Compound  Symmetry  System  Method  Remark  Calculated energy band gap [eV]  expt.
InGaZnO₄  R3m  [0001] axis strained uniaxially by +3%  DFT (PBEsol)  -  1.03  unstrained InGaZnO4 (R-3m): band gap = 3.27 eV (powder, optical gap)
ordered Sc₀.₂₅Ga₀.₂₅Al₀.₅N  P4mm  [100] axis strained uniaxially by -3%  GW (G0W0 from PBE)  -  1.63  -
ordered Hf₀.₅Zr₀.₅SeTe  -  2D slab  revPBE  -  0.00  -
Fe3Cu5  P4mm  -  DFT (PBE)  -  0.00  -
enargite-type Cu₃PS₄  -  -  DFT (PBE)  -  1.00  -
Cs₂PtCl₃F₃  Fmm2  -  PBE0  -  4.32  -
ordered In₀.₅Ga₀.₂₅Al₀.₂₅N  Pm  [001] axis strained uniaxially by -2%  HSE06@PBE  -  1.67  -
ZrHfSiO₆  P2  at p = 1 GPa  HSE06@PBE  -  6.32  -
ScGa₂AlO₆  R3  -  DFT-LDA  -  4.22  -
PbSb2O6-type SrSb2O6  P-31m  -2.4% biaxial strain in the (0001) plane  RPBE+D3  -  3.39  unstrained SrSb2O6 (P-31m): band gap = 5.0 eV (powder, optical)
InGa3AlP5  R3m  +1.5% biaxial strain in the (0001) plane  DFT (PBEsol)  -  1.03  -
GeSi₂O₆  C222  (001) biaxial strain, ε = +1.5%  HSE06@PBE  -  6.51  -
GaAl3P3As  Cm  +2% biaxial strain in the (001) plane  DFT (PBEsol)  -  1.17  -
TaNbC  P3m1  [1-100] axis strained uniaxially by +2%  DFT-LDA  -  0.00  -
RuNi₂Si₆  I4/mmm  -  DFT-LDA  -  0.00  -
Sb2TeSe  P3m1  -  PBE+D3(BJ)  doubtful: the gap is so narrow that the bands may be crossed or inverted  0.05  -
zinc-blende ZnSe  -  -  DFT-LDA  -  1.29  band gap = 2.58 eV (298 K, direct)
MnFePtAl  F-43m  -  revPBE  -  0.00  -
Sb₂O₃  P-3m1  -  DFT (PBEsol)  -  0.33  Sb2O3 (phase not stated): band gap = 4.2 eV
Ge₁₁Si  Cm  (010) biaxial strain, ε = +0.5%  mBJ  -  0.81  -
CaPbTi2O6  P4/mmm  -  HSE06 hybrid DFT  -  2.69  -
TiV₂NbO₈  Pm  [001] axis strained uniaxially by +3%  PBE+U  -  0.00  -
PbHgS₂  R3m  -  PBEsol+U  -  0.59  -
Pt2Mo-type VNi₂  -  (010) biaxial strain, ε = -1.5%  DFT (PBEsol)  -  0.00  -